AlInGa2As4 [P-4m2, no. 115], 2/2 SL / optB88-vdW / theoretical energy gap 0.3 eV
C, freestanding sheet, parallel-stacked bilayer with C in the hollow position / PW91 / theoretical energy gap 0.0 eV
ordered Ga0.5Al0.5As [R3m, no. 160] / GW (G₀W₀@PBE) / theoretical energy gap 1.6 eV
MoNiCuAl [Pmmm] / DFT (LDA) / theoretical energy gap 0.0 eV
ScSbSe2Te, sheet, two layers, turned 180°, Te over Se / PBE+D3(BJ) (remark: doubtful: the gap is so narrow that the bands may be crossed or inverted) / theoretical energy gap 0.0 eV
HfO2 [Pca21, no. 29] / GW (G₀W₀@PBE) / theoretical energy gap 6.0 eV [measured: HfO2 (phase not stated): band gap = 5.68 eV (approximate value)]
PbCl2, freestanding sheet / HSE06@PBE / theoretical energy gap 4.1 eV
GeBiSbS4, freestanding sheet / DFT-PBEsol (remark: doubtful: the gap is so narrow that the bands may be crossed or inverted) / theoretical energy gap 0.0 eV
CoIrNi2Cu4 [Pm], 1 + 1 superlattice / DFT-PBE / theoretical energy gap 0.0 eV
MoWGe2Si2 [Cmm2, no. 35], 2/2 SL / DFT (r2SCAN) / theoretical energy gap 0.0 eV
AlGaO3 [Cm], 1 + 1 superlattice / hybrid DFT (HSE06) / theoretical energy gap 5.0 eV [measured: AlGaO3 (alloy, R-3c): band gap = 6.45 eV (film, XPS energy-loss onset)]
ordered Hg0.5Zn0.5S [R3m, no. 160] / MS2 / theoretical energy gap 0.6 eV
CsSnBr2Cl [P4/mmm, no. 123] / PBE0@PBE / theoretical energy gap 1.8 eV [measured: CsSnBr2Cl (alloy, Pm-3m): band gap = 2.1 eV (diffuse reflectance)]
ordered In0.5Al0.5P [Pmc21, no. 26] / GW (G₀W₀@PBE) / theoretical energy gap 2.2 eV [measured: In0.5Al0.5P (alloy, F-43m): smallest direct gap = 2.61 eV (film, 6e+17 carriers per cm³, p-type cladding layer in laser structure, photoreflectance)]
CdF2, sheet, two layers, turned 180°, F over Cd / hybrid DFT (HSE06) / theoretical energy gap 5.3 eV
Co2NiPtCu4 [P4mm], 1 + 1 superlattice / RPBE / theoretical energy gap 0.0 eV